Formula	Symmetry	observed	Theory	Volume [Å³/atom]
cubic MgTaCoOs	F4̄3m, #216	-	r2SCAN meta-GGA	14.6
monoclinic Ni₃Sn₂Si₂	P2₁/m, #11	-	r2SCAN meta-GGA	15.6
tetragonal Hg₄BeSe₅	I4̄, #82	-	r2SCAN+rVV10	26.0
cubic PaV₂₆	Im3̄m, #229	-	r2SCAN meta-GGA	13.8
orthorhombic Al₂PuN₃	Cmc2₁, #36	-	r2SCAN meta-GGA	12.8
orthorhombic In₃Se₂S	Pnnm, #58	-	r2SCAN+rVV10	25.4
hexagonal Ti₃C₂O	P6₃/mmc, #194	-	r2SCAN meta-GGA	10.1
tetragonal MnIrPd	P4/nmm, #129	-	r2SCAN meta-GGA	14.3
trigonal Nb₉Ga₄C₆	P3̄1m, #162	-	r2SCAN meta-GGA	15.8
hexagonal magnesium tellurite	P6₃22, #182	-	r2SCAN+rVV10	14.6
orthorhombic Cs₂Zn₃Te₂S₂	Ima2, #46	-	r2SCAN meta-GGA	31.0
Co15Au5N4	P-3m1	-	r2SCAN meta-GGA	11.5
monoclinic Mg₈Cd₁₆Zn₇PdO₃₂	C2/m, #12	-	r2SCANh	11.2
tetragonal CsBaRu₂Ir₂As₄	P4̄m2, #115	-	r2SCAN meta-GGA	23.0
rhombohedral CdSn₃Se₇	R3̄, #148	-	r2SCAN+rVV10	26.6
trigonal CaBe₂P₂	P3̄m1, #164	-	r2SCAN meta-GGA	16.0
monoclinic germanium ditelluride	P2₁/c, #14	-	r2SCAN+D4	34.5
rhombohedral Ti₃Sn₂O₈	R32, #155	-	r2SCAN meta-GGA	16.1
monoclinic Li₂Ta₇C₆N₂	C2/m, #12	-	r2SCAN meta-GGA	11.4
monoclinic silver tantalate	C2/c, #15	AgTaO3 (R3c): volume = 12.10 Å³/atom (diffraction)	HSE06 hybrid DFT	14.8
orthorhombic Sr₂TaO₃N	Imm2, #44	-	r2SCAN meta-GGA	14.8
cubic Ag₃VSe₄	P4̄3m, #215	-	r2SCAN+rVV10	28.2
monoclinic ScHf₅N₈	C2/m, #12	-	r2SCAN meta-GGA	13.1
monoclinic Li₈PbBi₂ZnO₁₂	P2, #3	-	r2SCAN meta-GGA	10.2